PdS (P6_3/mmc, #194) by hybrid DFT (HSE06) => mean atomic volume 16.0 A^3/atom [experimental value: PdS (P42/m): volume 17.08 Å³/atom (diffraction)]
Cs2BiF6(10-10) surface (P-3m1, #164), slab thickness = 22.4 Å by hybrid DFT (HSE06) => calculated VBM–CBM gap 0.00 eV
NbWMo3(100) surface (I4mm, #107), slab thickness = 7.9 Å by DFT (PBEsol) => E_vac − EF 4.07 eV
Ni8Sn2Sb (Immm, #71) by DFT (r2SCAN) => density of states within about 0.4 eV of the Fermi energy 0.760 states/eV per atom
CuAsSe(100) surface (Pnma, #62), slab thickness = 5.8 Å by hybrid DFT (HSE06) (remark: doubtful) => calculated smallest direct gap 0.324 eV
BaAuSn3(100) surface (I4mm, #107), slab thickness = 10.0 Å by DFT (LDA) (remark: doubtful) => density of states within about 0.2 eV of the Fermi energy 0.299 states/eV per atom
CuAg3 (P6_3/mmc, #194) by DFT (PBEsol) => ΔEf 0.08 eV atom⁻¹
Nb7Mo (P4/mmm, #123), neutral missing niobium atom (site 1 of 4), supercell of 32 atoms, under molybdenum-rich conditions by hybrid DFT (HSE06) (remark: doubtful: it includes the strain energy of another functional's geometry) => energy of formation 3.13 eV
Heusler HfNi2Al(110) surface, slab thickness = 6.4 Å by WC (remark: doubtful: it includes the strain energy of another functional's geometry) => surface energy γ 2.14 J m-2
RbSb (P2_12_12_1, #19) by DFT (r2SCAN) => mean atomic volume 43.4 A^3/atom [experimental value: volume 42.17 Å³/atom (diffraction)]
Ni2Cu4Al (R3m, #160), cadmium substituting for copper (site 2 of 4), 25% Cd substitution by DFT (LDA) => density of states within about 0.4 eV of the Fermi energy 0.742 states/eV per atom, spin polarization around the Fermi energy -5.96 %, net μ_spin per cell 0.123 Bohr magnetons, largest on-site spin moment 0.115 Bohr magnetons
anti-ReO3 Cu3N, hafnium substituting for copper, substituted fraction x = 1/24 by DFT (r2SCAN) (remark: doubtful) => substitution energy E_sub 0.01 eV
YNiCuSi2 (I-4m2), neutral Si vacancy, 25-atom cell, from the pure elements by DFT (LDA) (remark: doubtful: it includes the strain energy of another functional's geometry) => energy of formation 3.20 eV
Mg5Y (P4/mmm, #123) by MEAM (force field) (remark: doubtful: it relaxed to a cell whose proportions differ from the given one's by over 8%) => mean atomic volume 24.0 A^3/atom
HfTaS2Te2 (P3m1), neutral Hf vacancy, 24-atom cell by HSE06+D3(BJ) => density of states within about 0.4 eV of the Fermi energy 0.432 states/eV per atom
Ti4Co (I4/m), Ir substituting for Co, 1 in 5 by MS-PBEl => density of states within about 0.4 eV of the Fermi energy 1.228 states/eV per atom
NbVO5(010) surface (P2_1/m, #11), slab thickness = 5.5 Å by DFT (r2SCAN) => valence band maximum below the vacuum level 7.49 eV
RuZnCd5 (Immm, #71) by DFT (LDA) => density of states within about 0.4 eV of the Fermi energy 0.409 states/eV per atom
Sr3CaAl8 (R3m, #160) by SCAN+rVV10 => density of states within about 0.4 eV of the Fermi energy 0.516 states/eV per atom
rhombohedral PrAlO3 by MACE-MPA-0 (machine-learned potential) => mean atomic volume 11.0 A^3/atom [experimental value: volume 10.78 Å³/atom (diffraction)]
Ag2ZnGeTe4 (I-4, #82) by rMS-RPBEl => calculated width of the largest electronic gap close to EF 0.493 eV, calculated energy of the lowest unoccupied state relative to the highest occupied state 0.173 eV
CaHBr2 (P-1, #2), iodine substituting for bromine (site 2 of 2), substituted fraction x = 1/16 by DFT (PBEsol) => substitution energy E_sub 0.56 eV
CsYbI3 (Pnma), (100) surface, 8.6 Å film by DFT (LDA) (remark: 4f levels left out) => valence band maximum below the vacuum level 6.30 eV
ZrTaIr2 (P4/mmm, #123), cobalt substituting for iridium, substituted fraction x = 1/16 by AM05 => density of states within about 0.4 eV of the Fermi energy 0.746 states/eV per atom